{"compound": "Cd5La", "space_group": "P6/mmm, hexagonal", "method": "HSE06", "calculated band gap [eV]": 0.00}
{"compound": "AlBGaInP4", "space_group": "Pm, monoclinic", "system": "uniaxial strain ε = -2.4% along [001]", "method": "RS-DDH", "calculated band gap [eV]": 1.17}
{"compound": "NiRuY4", "space_group": "I422, tetragonal", "method": "HSE06", "calculated band gap [eV]": 0.00}
{"compound": "NiAs-type IrSn", "space_group": "P63/mmc", "method": "HISS", "calculated band gap [eV]": 0.00}
{"compound": "MgSi", "space_group": "Pnma, orthorhombic", "method": "WC", "calculated band gap [eV]": 0.00}
{"compound": "CuIrTi", "space_group": "Cmcm, orthorhombic", "system": "under an applied pressure of 5 GPa", "method": "PBEsol", "calculated band gap [eV]": 0.00}
{"compound": "TiZn5", "space_group": "P2/m, monoclinic", "method": "LDA", "calculated band gap [eV]": 0.00}
{"compound": "AlPt2Y", "space_group": "R-3m, rhombohedral", "method": "HSEsol", "calculated band gap [eV]": 0.00}
{"compound": "HfS4Se2Sn2", "space_group": "Cm, monoclinic", "system": "(001) plane strained biaxially by +1.2%", "method": "HSE06+D3(BJ)", "calculated band gap [eV]": 1.09}
{"compound": "LaPtSb", "space_group": "F-43m, cubic", "method": "HSE06", "calculated band gap [eV]": 0.81}
{"compound": "NaS2Tl", "space_group": "R-3m, rhombohedral", "method": "PBEsol", "calculated band gap [eV]": 0.72}
{"compound": "AgMgY2", "space_group": "Fm-3m, cubic", "method": "HSE06", "calculated band gap [eV]": 0.00}
{"compound": "silicon phosphide", "space_group": "R3m, rhombohedral", "system": "uniaxial strain ε = +3% along [1-100]", "experiment": "unstrained SiP (Cmc21): band gap 1.71 eV", "method": "HSE06+D3(BJ)", "calculated band gap [eV]": 0.46}
{"compound": "AlAs3In3Sb", "space_group": "Pmm2, orthorhombic", "system": "under an applied pressure of 2 GPa", "method": "N12-SX", "calculated band gap [eV]": 0.74}
{"compound": "Ag2Ca2F2SeTe", "space_group": "P4mm, tetragonal", "system": "cell parameters taken from Sr2Ag2SeTeF2", "method": "PBE0", "calculated band gap [eV]": 2.11}
{"compound": "AuCLa2Rh", "space_group": "P4/mmm, tetragonal", "method": "vdW-DF2", "calculated band gap [eV]": 0.00}
{"compound": "FrS2Sc", "space_group": "P63/mmc, hexagonal", "system": "cell parameters taken from FrScSe2", "method": "DD-PBE0", "calculated band gap [eV]": 2.99}
{"compound": "Ga2Al4P3N3", "space_group": "P3m1", "method": "HSE06", "calculated band gap [eV]": 0.32}
{"compound": "CoF6Sn", "space_group": "R-3, rhombohedral", "method": "PBEsol", "calculated band gap [eV]": 0.47}
{"compound": "Cd3Se2Sn2Te3", "space_group": "R3m, rhombohedral", "system": "cell parameters taken from Sn2Ge3Se2Te3", "method": "r²SCAN+rVV10", "calculated band gap [eV]": 0.00}
{"compound": "zirconium monosulfide", "space_group": "P4/nmm, tetragonal", "experiment": "ZrS (NaCl type, Fm-3m): band gap 0 eV (a metal, no gap)", "method": "LDA", "calculated band gap [eV]": 0.00}
{"compound": "Ga2AlAs3", "space_group": "P3m1", "system": "+2.4% biaxial strain in the (0001) plane", "method": "HSE06", "calculated band gap [eV]": 1.10}
{"compound": "Na2PtSe2", "space_group": "Cmc21", "system": "-1.2% uniaxial strain along [010]", "method": "MN12-SX", "calculated band gap [eV]": 1.93}
{"compound": "HgMgP4Si2", "space_group": "I-4, tetragonal", "method": "HSE06", "calculated band gap [eV]": 2.20}